With r2SCAN meta-GGA, we obtain for Cl_{B} in GaRh5Mg2B2 (#127) (1 in 8) a length of lattice vector a of 9.362 Å, a lattice parameter c of 2.966 Å, a mean distance between the dopant and its 6 nearest neighbours of 2.305 Å and a per-atom volume change ΔV/V0 of 2.499 %.

Calculations on the (111) surface plane of PtMn3 (#221) (6.2 Å film) with DFT (PBEsol) (remark: doubtful) yield a DOS within ~0.2 eV of EF of 1.153 states/eV per atom, a spin polarization ratio near the Fermi energy of 8.34 % and a largest local spin magnetic moment μ_spin of 2.116 μ_B.

With r2SCAN+D3(BJ), we obtain for HfZrS4 (P2/m) an energy of mixing ΔE_mix (reference states: HfS2 and ZrS2, both in space group R-3m) of 0.994 meV per atom.

With revPBE0+SOC, we obtain for Cd_{Hg} (site 1 of 2) in AlHg2CuSe4 (#82) (1 in 8) a computed largest spacing between adjacent energy levels near the Fermi level of 1.537 eV and a computed E_gap (HOMO-LUMO) of 1.537 eV.

With DFT (PBEsol), we obtain for the (001) surface plane of beta-PbO2 (5.1 Å film) a computed electronic band gap of 0.20 eV. When bulk PbO2 (β, P42/mnm) is measured, the optical gap is 1.7 eV.

With SCAN+rVV10, we obtain for B_{i}⁰ in PdZrMg (#157) (27-atom cell) (remark: doubtful: the average over energy may be far from the value at the Fermi level itself, and can even change the other way) a DOS within ~0.4 eV of EF of 0.708 states/eV per atom.

With r2SCAN+D3(BJ), we obtain for GaIn2Se2S (#156) a length of lattice vector a of 3.880 Å and a lattice parameter c of 24.64 Å.

With r2SCAN meta-GGA, we obtain for the (110) surface plane of AgCsS3 (#15) (10.3 Å film) (remark: doubtful: a label or description may not fit the structure that was computed) an ionisation energy of 4.96 eV.

Calculations on the (100) surface of La2Ni2Sn (P4/mbm) (3.7 Å film) with HSE06 hybrid DFT yield a DOS within ~0.2 eV of EF of 0.671 states/eV per atom.

With HSE06 hybrid DFT, we obtain for Se_{O} in double perovskite TaAlSr2O6 (1 in 24) a mean distance between the dopant and its 2 nearest neighbours of 2.415 Å and a per-atom volume change ΔV/V0 of 7.327 %.

With DFT (PBEsol), we obtain for the (010) surface plane of Ni3K2S4 (#70) (9.9 Å film) an electron work function of 4.12 eV.

With DFT (PBEsol), we obtain for SrNiS2O (Cmcm) a computed electronic band gap of 0.00 eV.

Calculations on Ta2Co3 (Fdd2) with r2SCAN meta-GGA yield a DOS within ~0.4 eV of EF of 0.830 states/eV per atom.

With MACE-MPA-0 (machine-learned potential), we obtain for WV2TiN2 (#44) an atomic volume of 11.5 Å³/atom.

With r2SCAN meta-GGA, we obtain for Sn3Pb3S4TeSe (#8) (remark: doubtful: it includes the strain energy of another functional's geometry) a ΔHf of -0.49 eV/atom.

Calculations on Nb5Fe (P4/mmm) with DFT (PBEsol) yield a DOS within ~0.4 eV of EF of 0.987 states/eV per atom, a spin polarization ratio near the Fermi energy of 6.37 % and a largest local spin magnetic moment μ_spin of 0.960 μ_B.

With M05-2X, we obtain for O_{S} (site 2 of 7) in HgAg4Ge2S7 (#9) (1 in 14) a computed largest spacing between adjacent energy levels near the Fermi level of 4.067 eV and a computed E_gap (HOMO-LUMO) of 4.067 eV.

Calculations on Al_{P}⁰ (site 1 of 4) in Al4CdP4Se (#160) (40-atom cell, from the pure elements) with PET-OMat-S (machine-learned potential) yield a formation enthalpy of 3.44 eV.

With r2SCAN meta-GGA, we obtain for Au substituting for Ag (site 2 of 3) in PtAg5 (P-6m2) (1 in 20) (remark: doubtful) a DOS within ~0.4 eV of EF of 0.332 states/eV per atom.

Calculations on Hf_{Zr} in GaCu2Zr (#194) (1 in 8) with HSE06 hybrid DFT yield a substitution energy of 0.22 eV.

Calculations on Na_{Ta} in β-Ta2N (1 in 18) with r2SCAN meta-GGA yield a substitution energy of 2.29 eV.

Calculations on RbCO (#69) with SevenNet-0 (machine-learned potential) yield an atomic volume of 22.8 Å³/atom.

Calculations on the (11-20) surface of BaTiF6 (R-3m) (14.8 Å film) with r2SCAN meta-GGA yield an electron affinity χ of 4.48 eV.

Calculations on CuHoS2 (#62) with DFT (PBEsol) (remark: not the ground state) yield a length of lattice vector a of 13.34 Å, a b of 3.883 Å, a lattice parameter c of 6.127 Å, a volumetric mass density of 6.125 g/cm^3, an average nearest-neighbor distance of 2.371 Å and a shortest nearest-neighbor distance of 2.261 Å. As measured, it has a = 13.368, b = 3.966, c = 6.267 Å (diffraction, on the paper's own axes).